Crystal	Space group	Case	Method	Remark	Result	measured
tetragonal ordered KNaSe0.5Te0.5	P4mm	-	r²SCAN+D3(BJ)	doubtful	directionally averaged hole effective mass (harmonic mean) 0.862 m_e	-
rhombohedral Sc3Sb2	R-3m	keeping the Sc3Bi2 lattice	PET-OMAD-S (machine-learned potential)	-	wavenumber of the lowest-lying optical phonon at the Brillouin zone centre (negative if imaginary) 56.46 cm-1	-
tetragonal AlRh2Mg	P4/mmm	-	HISS	-	density of states N(E) averaged over approximately EF ± 0.2 eV 0.212 states/eV per atom; mean carrier speed at the Fermi energy 10.04 10⁵ m/s; Voigt–Reuss–Hill shear modulus 102.5 GPa; Hill-averaged Young's modulus 256.0 GPa; second-order elastic constant C11 325.4 GPa; second-order elastic constant C12 103.1 GPa	-
orthorhombic Zn3BeS2Se2	Cmm2	-	HSE06	-	calculated VBM–CBM gap 3.27 eV	-
HfMo2TiN2	Pm	-	HSE06	-	formation energy from the elements -0.88 eV/atom	-
monoclinic Au3Ag3H4F2	Cm	-	PET-MAD-S 1.6 (machine-learned potential)	-	wavenumber of the lowest-lying optical phonon at the Brillouin zone centre (negative if imaginary) 11.92 cm-1	-
W2Ni	I4/mcm	-	PBEsol	-	cell volume per atom 13.9 Å^3/atom	-
monoclinic ordered GaP0.6As0.4	Cm	-	PBEsol	-	formation energy from the elements -0.37 eV/atom	-
trigonal Sn2Ge3C	P3m1	-	HISS	-	compression modulus 82 GPa	-
MgHg3RhNi	C2/m	-	r2SCAN	-	density of states N(E) averaged over approximately EF ± 0.2 eV 0.420 states/eV per atom	-
AlN	F-43m	-	LDA	-	cell volume per atom 10.2 Å^3/atom	AlN (P63mc): volume = 10.43 Å³/atom (diffraction)
monoclinic Zn2Mg4S4TeSe	Cm	-	HSE12	-	cell volume per atom 23.7 Å^3/atom	-
orthorhombic ordered Ti3Te1.5Se0.5	Amm2	-	rVV10	-	formation energy from the elements -0.57 eV/atom	-
orthorhombic NiMoCoAl	Pmmm	-	SevenNet-0 (machine-learned potential)	-	formation energy from the elements -0.25 eV/atom	-
KSr2SbO	P4/mmm	-	PBEsol	-	CBM effective mass 0.14 m_e	-
tetragonal Al2MoTi3	P4/mmm	-	PET-MAD-S 1.6 (machine-learned potential)	without LO-TO splitting	ω_max(Γ) 336 cm-1	-